PET-MAD-S 1.6 (machine-learned potential) predicts that In5AlP6 (space group P-4m2) has a bulk modulus of 67 GPa.

PET-MAD-S 1.6 (machine-learned potential) predicts that L12 lanthanum tristannide (space group Pm-3m) has a bulk modulus of 48 GPa. Experimentally, it has a bulk modulus of 51.5 GPa (295 K, from elastic constants of the neutron phonon dispersion).

BLYP predicts that cubic titanium orthosilicate (space group F-43m) has a bulk modulus of 106 GPa.

PET-OMat-S (machine-learned potential) gives L1₂-ordered AgPt₃ a bulk modulus of 191 GPa.

PET-OMat-S (machine-learned potential) predicts that orthorhombic Nb₂O₈TiV (space group Pmmm) has a bulk modulus of 200 GPa.

GFN1-xTB (tight binding) gives B2NP (space group P-6m2) (remark: doubtful: it relaxed to a cell whose proportions differ from the given one's by over 8%) a bulk modulus of 108 GPa.

GGA-PBEsol gives B1 magnesium selenide a bulk modulus of 65 GPa. In the lab, MgSe (Fm-3m) shows a bulk modulus of 62.8 GPa (powder, energy-dispersive X-ray diffraction under pressure).

DFT-LDA predicts that wurtzite indium nitride (space group P6₃mc) has a bulk modulus of 144 GPa. Experiment gives InN (P63mc) a bulk modulus of 140 GPa (wurtzite, X-ray).

PET-MAD-S 1.6 (machine-learned potential) predicts that monoclinic ordered Mg₀.₅Zn₀.₅Se₀.₇₅Te₀.₂₅ (space group Cm) has a bulk modulus of 50 GPa.

MACE-MPA-0 (machine-learned potential) gives Mn6ZnAlC2 (space group P4/mmm) a bulk modulus of 158 GPa.

MACE-MPA-0 (machine-learned potential) gives Bi2FeAlO6 (space group R3) a bulk modulus of 105 GPa.

DFT-LDA gives β-tin telluride a bulk modulus of 51 GPa. When it is measured, the bulk modulus is 37.8 GPa (isotropic average of measured elastic constants).

SevenNet-0 (machine-learned potential) predicts that hexagonal C₂SiTi (space group P6₃mc) has a bulk modulus of 192 GPa.

PET-OMat-S (machine-learned potential) predicts that hexagonal magnesium germanium nitride (space group P-6m2) has a bulk modulus of 139 GPa.

SevenNet-l3i5 (machine-learned potential) gives trigonal C₄Nb₃Si₂Ti₃ (space group P3m1) a bulk modulus of 192 GPa.

SevenNet-l3i5+D3(BJ) (machine-learned potential) predicts that rhombohedral BiSbTe₃ (space group R3m) has a bulk modulus of 37 GPa.

PET-OMat-S (machine-learned potential) gives hexagonal BiSbV₆ (space group P-6m2) a bulk modulus of 117 GPa.

GGA-PBEsol gives Ru3Rh (space group P-6m2) a bulk modulus of 334 GPa.

SevenNet-0 (machine-learned potential) gives rhombohedral CaMnS₂ (space group R3m) (remark: not the ground state) a bulk modulus of 44 GPa.

PET-OMat-S (machine-learned potential) predicts that HfCr2N3 (space group I4/mmm) has a bulk modulus of 200 GPa.

PET-OMAD-S (machine-learned potential) gives trigonal Ge₃S₂Se (space group P-3m1) a bulk modulus of 69 GPa.

PET-OMat-S (machine-learned potential) gives tetragonal barium iron niobate (space group P4/mmm) a bulk modulus of 139 GPa.

MACE-MPA-0 (machine-learned potential) gives tetragonal HfNbO₆Sr₂ (space group P4/mmm) a bulk modulus of 162 GPa.

DFT-LDA gives cubic carbon (space group Fd-3m) a bulk modulus of 472 GPa. As measured, C (Fd-3m) has a bulk modulus of 442 GPa (diamond).

rev-vdW-DF2 gives cubic hafnium diselenide (space group Pa-3) a bulk modulus of 92 GPa.

r²SCAN gives alpha-Ti (space group P63/mmc) a bulk modulus of 118 GPa. In experiments on Ti (P63/mmc), the bulk modulus is 107.7 GPa (293 K).

r²SCAN gives wurtzite GaP (space group P63mc) a bulk modulus of 88 GPa. As measured, GaP (F-43m) has a bulk modulus of 89.3 GPa.

MACE-MPA-0 (machine-learned potential) predicts that monoclinic GeO₈Sc₄ (space group C2/m) has a bulk modulus of 116 GPa.

r²SCAN predicts that cubic strontium titanate (lattice parameters set to CaTiO₃ values) has a bulk modulus of 227 GPa. As measured, unstrained SrTiO3 (cubic perovskite, Pm-3m) has a bulk modulus of 177 GPa (resonant ultrasound spectroscopy).

GGA-PBEsol predicts that wurtzite SiGe (space group P63mc) has a bulk modulus of 82 GPa.

MACE-MPA-0 (machine-learned potential) predicts that orthorhombic MoNi₂Ru (space group Pmmm) has a bulk modulus of 255 GPa.

optB88-vdW gives A15 GeTa₃ a bulk modulus of 183 GPa.